First-principles data

With HSE06@PBE, we obtain for ordered Ge1.5Si1.5N4 (space group R-3m, rhombohedral) (uniaxial [1-100] strain of +3.6%) a theoretical band gap of 2.67 eV.
With HSE06 hybrid DFT, we obtain for alpha-MnSe (remark: not the ground state) a magnetic moment of 2.50 μB/atom.
With DFT (PBEsol), we obtain for Bi1 In1 S2 (space group P-6m2, hexagonal) (P = 1.5 GPa) a change in volume of -4.366 %.
With HSE06@PBE, we obtain for a sheet of GeSe an electron affinity of 3.22 eV.
With rSCAN, we obtain for Mo1 Ta1 (space group Cmmm, orthorhombic) a density of states within about 0.2 eV of the Fermi level of 0.684 states/eV per atom and a mean Fermi velocity of 6.837 10⁵ m/s.
Calculations on N1 Zr1 (space group P63/mmc, hexagonal) (uniaxial [11-20] strain of -0.75%) with DFT-LDA yield a mean transverse strain of 0.169 %.
Calculations on Al1 B1 N2 (space group P-6m2, hexagonal) with rev-vdW-DF2 yield an electron effective mass of 0.67 m_e.
With PET-OMat-S (machine-learned potential), we obtain for Ba2ZrTe4 (space group I4/mmm) a lowest optical phonon at the zone centre (negative if imaginary) of -42.53 cm⁻¹.
With DFT (PBE), we obtain for BaSrTi2Se6 (space group P4/mmm) (at 2 GPa) a volume of 25.0 Å³/atom.
With rev-vdW-DF2, we obtain for Mo1 Re1 S3 Se1 (space group P3m1, trigonal) a magnetic moment of 0.07 μB/atom.
With DFT (PBEsol), we obtain for Ag2 Ta1 W1 (space group Imm2, orthorhombic) (P = 6 GPa) a density of states within about 0.2 eV of the Fermi level of 0.940 states/eV per atom and a mean Fermi velocity of 2.826 10⁵ m/s.
With r2SCAN meta-GGA, we obtain for ordered Hf0.4Zr0.6N (space group R-3m, rhombohedral) (uniaxial [010] strain of +0.5%) a density of states within about 0.2 eV of the Fermi level of 0.312 states/eV per atom, an energy relative to the unstrained cell of 0.346 meV/atom and a uniaxial stress, positive in tension of 1.946 GPa.
With DFT (PBE), we obtain for Co1 Ni1 Pd2 (space group P4/mmm, tetragonal) a volume of 13.3 Å³/atom.
Calculations on La1 Lu1 O6 Sc2 (space group I-42m, tetragonal) with SevenNet-l3i5 (machine-learned potential) yield a formation energy of -3.40 eV/atom.
Calculations on Al6 Ga1 P7 (space group R3m, rhombohedral) (at the lattice parameters of GaAl6As7) with DFT (PBEsol) yield a hole mass (harmonic mean over directions) of 0.285 m_e.
Calculations on O3 W1 (space group Cmcm, orthorhombic) (+4.5% shear deformation between [001] and [100]) with HSE06@PBE yield a theoretical smallest direct gap of 3.003 eV. When unstrained O3 W1 (P21/c) is measured, the smallest direct gap is 3.5 eV (direct optical gap, photoelectrochemical).
With HSE06@PBE, we obtain for a sheet of Cl4 F2 Zr3 (in-plane uniaxial ε = +1.5%, ⊥ shortest lattice translation, other dimensions kept constant) an electron affinity of 2.45 eV.
With DFT (PBE), we obtain for Ag1 In1 Mn2 Te4 (space group I-42m, tetragonal) a volume of 32.4 Å³/atom.
With DFT (PBEsol), we obtain for Ag2NiSn (space group P4/nmm) (+3% biaxial strain in the (110) plane) a volume of 16.6 Å³/atom.
With PET-OMat-S (machine-learned potential), we obtain for skutterudite IrP3 (space group Im-3) a longitudinal speed of sound in a polycrystal of 6.625 km/s, a transverse speed of sound in a polycrystal of 3.889 km/s and an elastic Debye temperature of 504.6 K.
Calculations on Al1 Au2 Ga1 S4 (space group I-4, tetragonal) (P = 4.5 GPa) with HSE06@PBE yield a theoretical smallest direct gap of 1.404 eV.
Calculations on In2AlP2As (space group P3m1) with r2SCAN meta-GGA yield a theoretical smallest direct gap of 1.153 eV.
Calculations on Al1 Co1 Ni1 Ti1 (space group P4mm, tetragonal) with DFT (PBEsol) yield a magnetic moment of 0.00 μB/atom.
With DFT (PBEsol), we obtain for rocksalt InN (space group Fm-3m, cubic) a volume of 12.5 Å³/atom. Experimentally, InN (P63mc) has a volume of 15.39 Å³/atom (diffraction).